Calculations on BaCuB2O5 in No. 5 (+1.5% biaxial strain in the (001) plane) with DFT-PBE yield a highest spin magnetic moment among all atomic sites of 0.592 μB, an E(ε) − E(0) of 1.935 meV atom⁻¹ and a mean in-plane stress σ∥ (positive = tensile) of 1.688 GPa.
As measured, unstrained GaP (phase not stated) has a band gap of 2.26 eV (near room temperature). Calculations on gallium phosphide (GaP) in No. 166 (-0.8% biaxial strain in the (10-10) plane) with mBJ yield a calculated VBM–CBM gap of 1.5 eV.
With PET-OMat-S (machine-learned potential), we obtain for YPtBi in F-43m (-3% biaxial strain in the (111) plane) a volume per atom of 25 Å^3/atom.
With r2SCAN+D3(BJ), we obtain for SnSSe in Cm (-2% biaxial strain in the (001) plane) a volume per atom of 24 Å^3/atom.
Experiment gives CuCrO2 (R-3m) an ordered moment of 2.8 μB (for Cr, give or take 0.2, the largest moment of an elliptical helix, at 5 K, by neutron diffraction, on a single crystal). Calculations on CuCrO2 in R-3m (on the lattice of PdCrO2) with DFT (LDA) yield a highest spin magnetic moment among all atomic sites of 2.738 μB.
Calculations on magnesium zinc oxide (Mg5ZnO6) in No. 65 (-1% biaxial strain in the (001) plane) with DFT (LDA) yield a volume per atom of 9 Å^3/atom.
Calculations on K2MgHfO4 in C2/m (-2% uniaxial strain along [001]) with DFT-PBEsol yield a volume per atom of 13 Å^3/atom.
Calculations on nickel gallium arsenide (Ni2GaAs) in No. 26 with LAK yield an electronic DOS in a window of about ±0.2 eV centered on the Fermi energy of 0.337 states/eV per atom.